- zinc-blende BP: PBE volume 11.7 Å³/atom; vs observed: volume = 11.68 Å³/atom (diffraction)